Simulation summary

When Ti2AlC (R3m, rhombohedral) is calculated with PET-OMat-S (machine-learned potential), the average volume per atom is 14.0 Å^3/atom.
When Li4SrBi2 (R-3m, rhombohedral) is calculated with PBEsol, the average volume per atom is 23.8 Å^3/atom.
We ran rev-vdW-DF2 on AuBi2F12 (P-1, triclinic) (remark: doubtful: a reported test of magnetic order or of stability may not show what is said of it) and found that its average volume per atom is 14.3 Å^3/atom.
When Sc2Ti2CBi2 (I4/mmm) is calculated with r²SCAN, the average volume per atom is 19.6 Å^3/atom.
When CsCuF3 (I4/mcm, tetragonal) is calculated with r²SCAN, the average volume per atom is 16.4 Å^3/atom.
We ran PET-OMat-S (machine-learned potential) on ordered Al2Te1.5S1.5 (Cm, monoclinic) and found that its average volume per atom is 28.7 Å^3/atom.
We ran PBEsol on Mo3Sb (Pm-3n) and found that its average volume per atom is 16.2 Å^3/atom.
We ran PET-OMat-S (machine-learned potential) on Rh2Al2Ge (C2/m) and found that its average volume per atom is 15.7 Å^3/atom.
When Zr3InC (C2/m) is calculated with r²SCAN+SOC, the average volume per atom is 19.3 Å^3/atom.
When Ba3Si2As4 (C2/c, monoclinic) is calculated with r²SCAN, the average volume per atom is 30.7 Å^3/atom. In the lab, it shows a volume of 30.00 Å³/atom (diffraction).
When Ti2Pt3S5Se5 (Cm, monoclinic) is calculated with rVV10, the average volume per atom is 21.3 Å^3/atom.
We ran PBEsol on In3Al2GaAs3Sb3 (P31m, trigonal) and found that its average volume per atom is 28.6 Å^3/atom.
We ran HSE06 on TeSO4 (Ima2, orthorhombic) and found that its average volume per atom is 15.3 Å^3/atom.
We ran r²SCAN+D3(BJ) on AgSO3 (C2/m, monoclinic) and found that its average volume per atom is 15.4 Å^3/atom.
When LiFeSn2O6 (C2/c, monoclinic) is calculated with r²SCAN (remark: not the ground state), the average volume per atom is 12.1 Å^3/atom.
We ran r²SCAN+D3(BJ) on BiGaSnTe (R3m, rhombohedral) and found that its average volume per atom is 34.0 Å^3/atom.
When MoCu3RuNi3 (Pmm2, orthorhombic) is calculated with r²SCAN, the average volume per atom is 12.0 Å^3/atom.
We ran PBEsol on SrCaRuH6 (F-43m, cubic) and found that its average volume per atom is 10.9 Å^3/atom.
When La4Ni4Ge2AsP (Imm2, orthorhombic) is calculated with SevenNet-0 (machine-learned potential), the average volume per atom is 20.7 Å^3/atom.
When RhIn4 (P4/mmm, tetragonal) is calculated with LDA, the average volume per atom is 23.2 Å^3/atom.
When VZnHgGa (Pmmm, orthorhombic) is calculated with LDA, the average volume per atom is 14.8 Å^3/atom.
We ran PET-OMAD-S (machine-learned potential) on wolframite-type ZnMoO4 and found that its average volume per atom is 10.8 Å^3/atom. Measurements on ZnMoO4 (P-1) find a volume of 14.27 Å³/atom (diffraction).
When Ti3AgS6 (R-3) is calculated with PBEsol, the average volume per atom is 18.5 Å^3/atom.
We ran r²SCAN on In2Al2GaP4As (Imm2, orthorhombic) and found that its average volume per atom is 22.8 Å^3/atom.